Computed values

| compound | space group | system | method | remark | atomic volume [Å^3/atom] | measured |
|---|---|---|---|---|---|---|
| monoclinic Al1 As5 Ga6 P2 | Cm, No. 8 | -1% strain applied along the [100] axis | GGA-PBE | - | 22.7 | - |
| trigonal Ga1 N3 Sc2 | P-3m1, No. 164 | - | GGA-PBEsol | - | 10.6 | - |
| Ga3AlN4 | Pmc21 | -1.5% uniaxial strain along [100] | GGA-PBE | - | 11.4 | - |
| cubic Al1 Cr4 Cu1 S8 | F-43m, No. 216 | (111)-plane biaxial strain: +2% | PET-OMat-S (machine-learned potential) | - | 18.1 | - |
| orthorhombic Cd1 Hg2 Te4 Zn1 | Pmm2, No. 25 | +2.4% strain applied along the [001] axis | r²SCAN | - | 33.7 | - |
| MoSiC2 | P-4m2 | - | GGA-PBE | - | 11.9 | - |
| tetragonal Ga1 N2 Sc1 | P4/mmm, No. 123 | (100)-plane biaxial strain: +0.5% | GGA-PBE | - | 10.9 | - |
| trigonal N2 Nb1 Ta1 | P3m1, No. 156 | - | GGA-PBEsol | - | 12.8 | - |
| orthorhombic platinum silicide | Pnma, No. 62 | - | GGA-PBE | - | 15.4 | volume 14.95 Å³/atom (diffraction) |
| Ti4Si3Ge | P2/m | at 5 GPa | GGA-PBEsol | - | 14.0 | - |
| rhombohedral C1 Mo1 Si1 Zr1 | R3m, No. 160 | - | SevenNet-l3i5 (machine-learned potential) | - | 14.5 | - |
| face-centered cubic cobalt | - | - | SCAN | - | 10.8 | volume 11.13 Å³/atom (291 K, diffraction) |
| cubic Au8 S1 | F-43m, No. 216 | under 2 GPa | SevenNet-l3i5 (machine-learned potential) | - | 20.0 | - |
| rhombohedral Mn3 N1 Sn1 | R-3m, No. 166 | (0001)-plane biaxial strain: +1% | PET-OMat-S (machine-learned potential) | - | 12.4 | - |
| cubic Co4 Ni1 S8 Zn1 | F-43m, No. 216 | - | GGA-PBE | - | 15.2 | - |
| zinc-blende SiGe | - | - | GFN1-xTB (tight binding) | - | 23.1 | - |
| monoclinic Sc5 Si8 Zr3 | C2, No. 5 | - | GGA-PBE | - | 18.0 | - |
| monoclinic Cd4 S1 Se2 Te1 | Pm, No. 6 | (001)-plane biaxial strain: -2% | r²SCAN | - | 29.0 | - |
| orthorhombic Ge3 O8 Si1 | Immm, No. 71 | (001)-plane biaxial strain: +1.5% | MACE-MPA-0 (machine-learned potential) | - | 9.5 | - |
| CrMoN2 | P3m1 | - | GGA-PBE | doubtful | 9.2 | - |
| monoclinic Al2 In4 N5 P1 | Cm, No. 8 | (001)-plane biaxial strain: +3.6% | PET-OMAD-S (machine-learned potential) | - | 15.7 | - |
| Ba2TiMnSb4 | I-4m2 | - | MACE-MPA-0 (machine-learned potential) | - | 31.0 | - |
| orthorhombic Al1 Ga1 P3 Tl1 | Imm2, No. 44 | - | PET-MAD-S 1.6 (machine-learned potential) | - | 22.6 | - |
| SnCuO2 | Cm | - | rev-vdW-DF2 | - | 14.8 | - |